Computed values

triclinic Co13Ir2 (P-1); DFT (r2SCAN); atomic volume 11.5 Å³ per atom
FePt5 (Cmmm); r2SCAN+rVV10; atomic volume 14.7 Å³ per atom
monoclinic Lu2IrGe2 (C2/m); DFT (r2SCAN); atomic volume 19.5 Å³ per atom
monoclinic Bi14O16(SO2)(SO4)4 (C2); r2SCAN+rVV10; atomic volume 14.8 Å³ per atom
tetragonal Ba8Y4CuMo3O24 (I4/m); r2SCAN+U+rVV10; atomic volume 14.7 Å³ per atom
MgZnTeSe (R3m); r2SCAN+rVV10; atomic volume 27.3 Å³ per atom
wurtzite-derived ZnTiN2; DFT (r2SCAN); atomic volume 12.0 Å³ per atom
tetragonal Y4BiTe3 (I4/mmm); r2SCAN+rVV10; atomic volume 29.5 Å³ per atom
orthorhombic CuMg2InS4 (Pmn21); r2SCAN+rVV10; atomic volume 21.8 Å³ per atom
CuAl2-type FeGe2; DFT (r2SCAN); atomic volume 14.3 Å³ per atom
InSiSe3 (P-31m); hybrid DFT (HSE06); atomic volume 27.8 Å³ per atom
monoclinic FeSbTe (P21/c); DFT (r2SCAN); atomic volume 21.4 Å³ per atom
rock-salt LiBr (Fm-3m); DFT (r2SCAN); atomic volume 20.6 Å³ per atom [experiment: volume = 20.81 Å³/atom (diffraction)]
rhombohedral MgZnFe4O8 (R3m); r2SCAN+U; atomic volume 10.6 Å³ per atom
Zr4MnCu (P4/mcc); DFT (r2SCAN); atomic volume 19.5 Å³ per atom
orthorhombic Mg2Cd3TeS4 (Cmc21); DFT (r2SCAN); atomic volume 25.9 Å³ per atom
triclinic Sc5O7 (P-1); DFT (r2SCAN); atomic volume 12.3 Å³ per atom
rhombohedral Sr6BiAl(BO3)6 (R-3); DFT (r2SCAN); atomic volume 12.3 Å³ per atom
Ti2VO4 (C2/c); r2SCAN+U; atomic volume 11.3 Å³ per atom
orthorhombic Tl2Ag2GeTe4 (Fmm2); vdW-DF-cx; atomic volume 28.7 Å³ per atom
triclinic NiAsO3 (P1); r2SCAN+U; atomic volume 12.0 Å³ per atom
rutile IrO2; DFT (r2SCAN); atomic volume 10.6 Å³ per atom [experiment: volume = 10.68 Å³/atom (diffraction)]
triclinic CaMg7Si8O24 (P1); DFT (r2SCAN); atomic volume 10.7 Å³ per atom
trigonal GdCuBr (P-3m1); r2SCAN+rVV10; atomic volume 25.0 Å³ per atom
ZnSb2O5 (Pbca); DFT (r2SCAN); atomic volume 12.8 Å³ per atom
Ti4MnBi2 (I4/mcm); DFT (r2SCAN); atomic volume 20.0 Å³ per atom
NaCl-type CeO; DFT (r2SCAN); atomic volume 15.7 Å³ per atom
dimorphite (As4S3); r2SCAN+rVV10; atomic volume 26.5 Å³ per atom [experiment: volume = 26.08 Å³/atom (diffraction)]
Cu2BeGeSe4 (I-4); DFT (r2SCAN); atomic volume 20.2 Å³ per atom
orthorhombic Hf4GaN2 (Cmcm); DFT (r2SCAN); atomic volume 14.9 Å³ per atom
tetragonal Hf4TaOs5 (P4/mmm); DFT (r2SCAN); atomic volume 16.8 Å³ per atom
Rb3AuPb4 (Pmmn); DFT (r2SCAN); atomic volume 41.5 Å³ per atom